DFT results

With WC, we obtain for orthorhombic CrMoRu6Al4 (Amm2) a computed bandgap energy of 0.00 eV.

With HISS, we obtain for a (110) film of Ti2TaMo3 (about 9 Å thick) a computed bandgap energy of 0.00 eV.

With HISS, we obtain for hexagonal Y3IrPd2Al3 (P-62m) a computed bandgap energy of 0.00 eV.

With HSE06, we obtain for the (1 0 0) facet of tetragonal BaPtIn3 (P4/nmm) (7.2 Å thick film) a computed bandgap energy of 0.00 eV.

Calculations on the (100) surface of LaAg2Al2 (I4/mmm) (6.7 Å film) with r2SCAN+D4 yield a computed bandgap energy of 0.00 eV.

Calculations on the (10-10) facet of hexagonal Na3Ba3As2Bi (P-62m) (21.2 Å thick film) with HISS+SOC yield a computed bandgap energy of 0.69 eV.

With GGA-PBEsol, we obtain for the (11-20) surface of Co3Ni2Ag (P-6m2) (3.8 Å film) a computed bandgap energy of 0.00 eV.

Calculations on the (11-20) facet of rhombohedral Sr2PdAl (R3m) (13.1 Å thick film) with GGA-PBEsol yield a computed bandgap energy of 0.00 eV.

With DD-RSH-CAM, we obtain for Tl2HgSnS4 (C2) a computed bandgap energy of 2.43 eV.

With rMS-RPBEl, we obtain for the (1 1 0) facet of tetragonal ScFeAl2 (P4/mmm) (8.3 Å thick film) a computed bandgap energy of 0.00 eV.

With MS1, we obtain for the (1 0 0) facet of tetragonal Ir8Pd (I4/mmm) (8.1 Å thick film) a computed bandgap energy of 0.00 eV.

With M06-HF, we obtain for monoclinic ScAsO4 (scandium arsenate) (P2_1/c) a computed bandgap energy of 11.77 eV.

Calculations on a (10-10) film of Ca2YGa6 (about 13 Å thick ({11-20} on the underlying hexagonal axes), with Sc for the outermost Ca) with HSE12s+SOC yield a computed bandgap energy of 0.00 eV.

With LDA, we obtain for the (1 1 1) facet of cubic TaH2 (tantalum dihydride) (Fm-3m) (5.2 Å thick film) a computed bandgap energy of 0.00 eV.

Calculations on a (110) film of ScAuZnAl (approximately 9 Å thick, with Cd on the outermost Zn sites) with r²SCAN yield a computed bandgap energy of 0.00 eV.

With HISS, we obtain for the (110) surface of LaInOSe2 (Aem2) (7.9 Å film) a computed bandgap energy of 2.65 eV.

Calculations on the (1 0 0) facet of tetragonal ordered Zr0.75Ti0.25N (I4/mmm) (11.2 Å thick film) with r²SCAN yield a computed bandgap energy of 0.00 eV.

Calculations on the (110) surface of CuPtSb (F-43m) (12.9 Å film) with HSE06 yield a computed bandgap energy of 0.00 eV.

Calculations on a sheet of V2Sn2S3Se5 (Cm) (1 layer) with HSE06+D3(BJ) yield a computed bandgap energy of 0.00 eV.

Calculations on the (001) surface of RuAl2 (Fddd) (8.8 Å film) with HSE06 yield a computed bandgap energy of 0.00 eV. In experiments on bulk RuAl2 (Fddd), the band gap is 0.3 eV (polycrystal, 95% dense, Arrhenius fit of resistivity above 500 K).

With MS1, we obtain for trigonal HgZnSeTe (P3m1) a computed bandgap energy of 0.00 eV.

Calculations on the (1 0 0) facet of monoclinic SrTcO3 (C2/m) (12.2 Å thick film) with HSE06 yield a computed bandgap energy of 1.67 eV.

Calculations on CsRbCdNiF6 (F-43m) with B1WC (remark: not the ground state) yield a computed bandgap energy of 4.55 eV.

Calculations on monoclinic CsIBr (Cm) with CAM-B3LYP (remark: doubtful: the step to a band edge, which was taken from another method's bands, may not hold here) yield a computed bandgap energy of 5.39 eV.

With r²SCAN, we obtain for the (0 0 1) facet of orthorhombic Cr2Pd6Ni (Fmmm) (11.6 Å thick film) (remark: not the ground state) a computed bandgap energy of 0.00 eV.

Calculations on the (10-10) surface of CsMgBr3 (P63/mmc) (13.1 Å film) with HSE06 yield a computed bandgap energy of 5.34 eV.

With HSE06, we obtain for Tl7InTe4 (P3m1) a computed bandgap energy of 0.34 eV.

With HSE06, we obtain for Ag2AuSn (Cmcm) a computed bandgap energy of 0.00 eV.

With HSE06, we obtain for the (11-20) facet of trigonal RbNiInCl6 (P312) (6.3 Å thick film) a computed bandgap energy of 3.96 eV.

With r²SCAN, we obtain for monoclinic Cr2Co2C (C2/m) a computed bandgap energy of 0.00 eV.

Calculations on hexagonal Hf4C2AsS (P-6m2) with BEEF-vdW yield a computed bandgap energy of 0.00 eV.

With B1WC, we obtain for monoclinic Ga3Al2As3PSb (C2) a computed bandgap energy of 1.41 eV.